Computed values

* SnNb3Ti4 (space group Im-3m): r²SCAN volume 17.8 Å³/atom
* VYGe (space group I4/mmm): r²SCAN shear modulus 62 GPa, Young's modulus 151 GPa
* monoclinic Lu2O3 (space group C2/m), no spin: r²SCAN formation energy -3.82 eV/atom [experiment: Lu2O3 (Ia-3): formation enthalpy -1877 kJ/mol (powder, 298.15 K, assessed combustion calorimetry)]
* Cu5Pd4 (space group P-3m1), NSP calculation: r²SCAN computed band gap 0.00 eV
* Fe9Si (space group P4/mmm), (111) surface plane: r²SCAN surface energy 2.36 J/m2
* MoV2O8 (space group P-1), NSP calculation: r2SCAN+rVV10 volume 13.1 Å³/atom [experiment: MoV2O8 (Cmm2): volume 13.18 Å³/atom (diffraction)]
* LiAl(CN2)2 (space group Pbcn): r²SCAN shear modulus 48 GPa, Young's modulus 125 GPa
* Al8Pd4Fe3Li (space group Pm-3m), double counting: fixed, bands: pbesol, kelvin: 600: PBEsol+DMFT at 600 K with a fixed double counting, paramagnetic paramagnet's gap by DMFT 0.0 eV, mass enhancement by DMFT 2.59, electronic heat capacity coefficient γ by DMFT, per formula unit 66.2 mJ/(mol K²), paramagnet's largest lasting local moment along one axis by DMFT 1.01 μB, largest instantaneous local moment along one axis by DMFT 1.84 μB